Simulation summary

Measurements on undoped CdSiP2 (I-42d) find a band gap of 2.2 eV. According to HISS, a Pb-for-Cd substitution (Pb_Cd) in CdSiP₂ (I4̄2d, tetragonal) (1 in 10) has a computed largest spacing between adjacent energy levels near the Fermi level of 1.003 eV and a computed HOMO-LUMO gap of 0.852 eV.
According to DFT (PBEsol), the (110) facet of Ti₄RhPd (P4/mmm, tetragonal) (8.6 Å film) has a work function of 4.18 eV.
According to DFT (PBEsol), Cu substituting for Al in AlB2 (P6/mmm) (1 in 18) (remark: doubtful) has an energy of substitution of 0.75 eV.
According to DFT (LDA), HfTi₂SiO₈ (Imm2, orthorhombic) (remark: doubtful: it includes the strain energy of another functional's geometry) has a heat of formation of -3.34 eV/atom.